Computed values

At the LDA level, cubic GeTe shows a mean atomic volume of 25.4 Å^3/atom. Experiment gives it a volume of 27.16 Å³/atom (diffraction).
According to PBE, a neutral Ge vacancy (site 5 of 5) in triclinic Ge₅Si₇ (P1, no. 1) (24-atom simulation cell, Ge-rich chemical potentials) (remark: doubtful) has a formation enthalpy of 2.92 eV.
According to HSE06@PBE, a (110) slab of tetragonal AgGaS₂ (7.9-Å-thick slab) has a computed bandgap of 2.86 eV. Experimentally, bulk AgGaS2 (I-42d) has a band gap of 2.6 eV.
At the PBE level, a Si substitutional on N in orthorhombic H₂LiN (Fddd, no. 70) (x_Si = 12.5%) shows a net magnetic moment of the simulation cell (spin only) of 1 μ_B and a maximum site-projected spin moment of 0.245 μ_B.
According to r²SCAN+D4, a (10-10) slab of wurtzite MgTe (4.0-Å-thick slab) has an E_vac − E_VBM of 6.07 eV.
According to PBEsol, a neutral Li vacancy (6-fold site) in orthorhombic CrLi₂O₄ (Cmcm, no. 63) (calculated in a cell of 28 atoms) (remark: doubtful: the moment doesn't fit the electron count, so bands are partly filled on this k-mesh) has a computed largest E_g near the Fermi energy of 2.439 eV and a computed ε(lowest unoccupied) − ε(highest occupied) of 0.000 eV.
According to RPBE, a (100) slab of orthorhombic NiPtSi₂ (Pmn2₁, no. 31) (5.3-Å-thick slab) (remark: doubtful: it includes the strain energy of another functional's geometry) has a surface energy σ of 1.40 J/m2.
According to PET-OMAD-S (machine-learned potential), orthorhombic MoSi₄Ti (F222, no. 22) has a formation enthalpy of -0.61 eV atom⁻¹.
At the HSE06 level, a (11-20) slab of trigonal ordered In₀.₅Ga₀.₅As (P3m1, no. 156) (8.3-Å-thick slab) shows a CBM depth below vacuum of 3.56 eV.
According to rev-vdW-DF2, B substituting for Si in ZnSiN2 (R3m) (1 in 7) (remark: doubtful: it includes the strain energy of another functional's geometry) has a substitutional energy of 1.33 eV.
According to PET-OMat-S+D3(BJ) (machine-learned potential), a (010) slab of monoclinic As₂STe₂ (C2/m, no. 12) (5.8-Å-thick slab) has a surface energy σ of 0.46 J/m2.
At the PBEsol level, a (10-10) slab of rhombohedral C₂HfNb (R-3m, no. 166) (3.7-Å-thick slab) shows an average distance from each atom to its closest neighbor of 2.114 Å, a slab thickness between the outermost nuclei of 2.390 Å and a shortest interatomic distance of 2.047 Å.